Computed values

formula  symmetry  system  theory  remark  result  measured
ZnHfN2(11-20) surface  P3m1  4.8 Å thin film  vdW-DF2  -  calculated E_g (direct) 2.003 eV  -
Ag2Ga2SSe3(1 0 0) surface  C2  5.4 Å thin film  HSE06  -  calculated E_g (direct) 2.603 eV  -
LiMgCl2Br  P21/m  -  HSE06  -  calculated E_g (direct) 6.167 eV  -
Ta2Se3  P21/m  (110) surface, 11.9 Å film  r²SCAN+SOC  doubtful: the gap is so narrow that the bands may be crossed or inverted  calculated E_g (direct) 0.127 eV  -
Pb2CdSe2Te  P-3m1  -  TASK  -  calculated E_g (direct) 1.762 eV  -
In2GeTe(1 1 0) surface  I-42d  9.0 Å thin film  HSE06  -  calculated E_g (direct) 1.317 eV  -
Sr2HfSnO6  I4/m  (100) surface, 5.7 Å film  PBEsol  -  calculated E_g (direct) 3.064 eV  -
BiGaSe3  P21/m  (010) surface, 15.6 Å film  HSE06  doubtful: the cells may differ in a second way, such as a distortion that only some of them made, so their differences needn't come from the stated change  calculated E_g (direct) 1.589 eV  -
In3Al2PAs4  Imm2  -  N12-SX  -  calculated E_g (direct) 1.553 eV  -
YCuSTe  P21/c  (010) surface, 11.0 Å film  PBEsol  -  calculated E_g (direct) 0.374 eV  -
AsSe2  C2/m  two-dimensional crystal, 1 layer thick  HSE12s  -  calculated E_g (direct) 2.190 eV  -
IrSiTe(1 0 0) surface  P21/c  17.3 Å thin film  HSE06  -  calculated E_g (direct) 1.205 eV  -
KRhSe2  P-3m1  -  HISS+SOC  -  calculated E_g (direct) 2.495 eV; orientationally averaged effective hole mass (harmonic average) 0.779 mₑ  -
Ba4Bi2S(1 1 0) surface  C2/m  8.9 Å thin film  HSE06  -  calculated E_g (direct) 1.115 eV  -
Ga2Al3P5  C2  -  TASK  -  calculated E_g (direct) 3.014 eV  -
Rb2MoO2S2(0 0 1) surface  C2/c  12.7 Å thin film  LDA  -  calculated E_g (direct) 2.408 eV  -
K2Hg2AsSb(11-20) surface  P3m1  4.7 Å thin film  HSE06  -  calculated E_g (direct) 1.543 eV  -
Li5NBr2  Immm  (010) surface, 14.9 Å film  HSE06  -  calculated E_g (direct) 2.209 eV  -
HC2N3(1 1 0) surface  Cmc21  11.6 Å thin film  HSE12s  -  calculated E_g (direct) 4.946 eV  -
ScGaN2  C2/m  -  HSE06  -  calculated E_g (direct) 2.561 eV  -
KCl2  C2/m  (001) surface, 8.8 Å film  LDA  -  calculated E_g (direct) 2.547 eV  -
uranyl metaborate  C2/c  -  HSE06+D3(BJ)  -  calculated E_g (direct) 4.786 eV  -
GeSi2  P21/m  -  r²SCAN+rVV10  -  calculated E_g (direct) 0.808 eV  -
LaTaN2O(0 1 0) surface  P21/m  7.8 Å thin film  PBEsol  -  calculated E_g (direct) 2.568 eV  bulk LaTaN2O (alloy, Imma): band gap = 2.0 eV (optical measurement)
Ba2Cu2Cd2S5(1 0 0) surface  C2/m  19.9 Å thin film  optB88-vdW  -  calculated E_g (direct) 1.026 eV  bulk Ba2Cu2Cd2S5 (C2/m): band gap = 2.21 eV (UV-vis diffuse reflectance)
Mg3HfTi2N6  C2/m  -  PBEsol  -  calculated E_g (direct) 1.267 eV  -
MgZn3Te4(11-20) surface  P3m1  8.7 Å thin film  LDA  -  calculated E_g (direct) 2.225 eV  bulk MgZn3Te4 (alloy, F-43m): band gap = 2.4 eV (UV-vis-NIR transmittance)
KHgSe(0 0 1) surface  C2/m  14.5 Å thin film  PBEsol  -  calculated E_g (direct) 0.951 eV  -
SrBe2N2(1 0 1) surface  I4/mcm  8.9 Å thin film  r2SCAN  -  calculated E_g (direct) 2.183 eV  -
cesium tin fluoride(0 1 0) surface  Pnma  6.8 Å thin film  HISS+SOC  -  calculated E_g (direct) 3.942 eV  -
NaCd2InS4(1 0 0) surface  I-42m  15.1 Å thin film  HSE06  -  calculated E_g (direct) 2.232 eV  -
MgC2  P42/mnm  (100) surface, 3.9 Å film  r²SCAN+rVV10  -  calculated E_g (direct) 3.871 eV  -